GW (G0W0 from HSE06) gives Ti replacing Sc in Y₂ScAlO₆ [R3̄] (1 in 4) (remark: doubtful) a calculated width of the largest electronic gap close to EF of 3.649 eV.
EAM (force field) gives the ZrTa₂Al₄ (101) surface [I4/mmm] (8.4 Å film) a γ_surf of 1.16 J/m^2.
vdW-DF3-opt2 gives a neutral Al vacancy (10-fold site) in CaNi4Al8 [C2/m] (26-atom cell) a near-Fermi-level density of states (DOS, window half-width ≈ 0.4 eV) of 0.429 states/eV per atom.
MACE-MPA-0 (machine-learned potential) gives a neutral Rb vacancy in Rb₂ScInCl₆ [R3̄] (30-atom cell, from the pure elements) a defect formation enthalpy ΔHf of 3.11 eV.
HSE06 predicts that Zn replacing Al in ZrAuAl₂ [P4/mmm] (1 in 16) (remark: doubtful: it includes the strain energy of another functional's geometry) has a substitution energy E_sub of 0.49 eV.
BEEF-vdW predicts that Zr substituting for Ta (site 3 of 3) in Ta5Mo3 [C2/m] (1 in 15) (remark: doubtful: it includes the strain energy of another functional's geometry) has a substitution energy E_sub of 0.55 eV.
HSE06 gives the Ba₃Sc₂Bi₄ (010) surface [C2/m] (9.9 Å film) a calculated minimum direct band gap of 0.840 eV.
r²SCAN gives Co replacing Pd in SrPdP [P2₁3] (1 in 8) a near-Fermi-level density of states (DOS, window half-width ≈ 0.4 eV) of 0.391 states/eV per atom.
HSE06 predicts that Fe₂Pd₇ [Fmmm] has a calculated energy band gap of 0.00 eV.
r²SCAN gives tetragonal double perovskite Cs₂AgAuCl₆ a V/N of 29.7 A^3/atom. In experiments on it, the volume is 29.98 Å³/atom (diffraction).
MN15 gives ε-FeSi [P213] a calculated width of the largest electronic gap close to EF of 3.050 eV and a calculated occupied-unoccupied gap of 3.050 eV. In experiments on it, the band gap is 0.06 eV (cubic, approximate, below 100 K; gap closes at higher temperature).
LDA predicts that P replacing S in Pb₄SnSSe₄ [R3m] (1 in 4) (remark: doubtful) has a substitution energy E_sub of 1.39 eV.
HSEsol gives O substituting for C (site 1 of 3) in Hf5TiC3N3 [P3m1] (1 in 9) a near-Fermi-level density of states (DOS, window half-width ≈ 0.4 eV) of 0.226 states/eV per atom.
optPBE-vdW gives the (010) surface of BaAu2GeTe4 [I222] (11.9 Å film) an E_vac − E_CBM of 4.71 eV.
r²SCAN predicts that VCrMoMn₃ [I4/mmm] (remark: doubtful: the cells may be in different spin or electronic states, so their differences needn't come from the stated change) has a near-Fermi-level density of states (DOS, window half-width ≈ 0.4 eV) of 0.750 states/eV per atom.
LDA predicts that the LaYNiCu (010) surface [Amm2] (5.6 Å film) has a near-Fermi-level density of states (DOS, window half-width ≈ 0.2 eV) of 0.961 states/eV per atom.
PBEsol gives the (100) surface of UNiSb2 [P4/nmm] (8.6 Å film) an E_vac − EF of 4.03 eV.
r²SCAN predicts that O replacing F (4-fold site) in Rb₂KMnF₆ [I4/m] (1 in 18) has a substitution energy E_sub of 2.21 eV.
mBEEF predicts that Nb replacing Se in Li₄SeO₅ [C2/c] (1 in 4) (remark: doubtful: it includes the strain energy of another functional's geometry) has a substitution energy E_sub of -5.42 eV.
PBEsol predicts that InGa₆P₇ [R3] has a C44 of 43.68 GPa, a VRH Poisson's ratio of 0.250 and an empirical Vickers hardness estimate of 7.427 GPa.
r²SCAN gives vanadium replacing Pt in B20 PtAl [P2₁3] (1 in 16) a substitution energy E_sub of 1.96 eV.
SevenNet-l3i5 (machine-learned potential) gives BaMgGe [P2₁3] an aggregate compressional wave velocity VP of 3.733 km s⁻¹, a transverse elastic wave velocity in the polycrystal of 2.035 km s⁻¹ and a θD^el of 207.2 K.
PET-MAD-S 1.6+D3(BJ) (machine-learned potential) predicts that a neutral Sb vacancy (site 4 of 6) in ordered Ga₀.₆₂₅Al₀.₃₇₅As₀.₂₅Sb₀.₇₅ [Pm] (32-atom cell, from the pure elements) has a defect formation enthalpy ΔHf of 3.26 eV.
HSE06 predicts that a neutral Sc vacancy (7-fold site) in CsSc₃Cu₂Te₆ [C2/m] (36-atom cell, from the pure elements) (remark: doubtful: it includes the strain energy of another functional's geometry) has a defect formation enthalpy ΔHf of 5.70 eV.
r²SCAN predicts that the K₆AsBi (112̄0) surface [P6̄m2] (14.9 Å film) has a γ_surf of 0.28 J/m^2.
r²SCAN+SOC predicts that a neutral Ru interstitial in La9Ru4In5 [I4/mmm] (36-atom cell) has a near-Fermi-level density of states (DOS, window half-width ≈ 0.4 eV) of 0.657 states/eV per atom.
r²SCAN predicts that Sc₂Mn₂Ga₂C [C2/m] has a formation energy per atom of -0.42 eV/atom.
PBEsol predicts that Ge substituting for Si in a sheet of SiP (1 in 32) has a calculated width of the largest electronic gap close to EF of 1.446 eV and a calculated occupied-unoccupied gap of 1.446 eV.
r²SCAN predicts that ordered AgGaSe₀.₇₅S₁.₂₅ [P1] has a formation energy per atom of -0.60 eV/atom.
PBEsol gives a neutral Ge vacancy (site 2 of 4) in RhPd3Ge4 [Pm] (32-atom cell) a near-Fermi-level density of states (DOS, window half-width ≈ 0.4 eV) of 0.349 states/eV per atom.
HSE06 gives a neutral K vacancy in K2Li2PbO4 [C2/m] (27-atom cell, from the pure elements) (remark: doubtful: it includes the strain energy of another functional's geometry) a defect formation enthalpy ΔHf of 3.53 eV.
r²SCAN gives the Au₅In₂ (100) surface [C2/c] (13.1 Å film) (remark: doubtful: it includes the strain energy of another functional's geometry) a γ_surf of 0.76 J/m^2.